First-principles data

HSE06 gives CaTiN2 [R-3m] (on the lattice of CaHfN2) a theoretical Eg^dir of 2.082 eV.
HSE06 predicts that Cs2PbF6 [No. 164] (at 3 GPa) has a theoretical Eg^dir of 5.936 eV.
HSE06 predicts that CsRbLi2I4 [No. 44] ((100) biaxial strain, ε = -2%) has a theoretical Eg^dir of 4.524 eV.
CAM-B3LYP gives HgZn4SSe4 [No. 160] ((10-10) biaxial strain, ε = -0.5%) a theoretical Eg^dir of 3.651 eV, an energy difference ΔE with respect to the unstrained lattice of 0.436 meV per atom and an avg. in-plane stress (+ = tension) of -0.589 GPa.
As measured, SiP (Cmc21) has a band gap of 1.71 eV. revM06 gives SiP [No. 164] a theoretical Eg^dir of 4.031 eV.
In the lab, unstrained WSe2 (2H, P63/mmc) shows a smallest direct gap of 1.78 eV (single crystal, 117 K, A exciton series limit, n = 2 to 5, thickness above 200 nm, exciton absorption series). r2SCAN+D3(BJ) gives 3R-WSe2 (under biaxial strain of +1% in the (0001) plane, other dimensions fixed) a theoretical Eg^dir of 1.563 eV.
optB88-vdW gives BaPbCdO2Br2 [Cm] a theoretical Eg^dir of 2.783 eV.
GLLB-SC gives Sr2TeBr2 [No. 166] (+2.25% strain applied along the [0001] axis) a theoretical Eg^dir of 5.606 eV.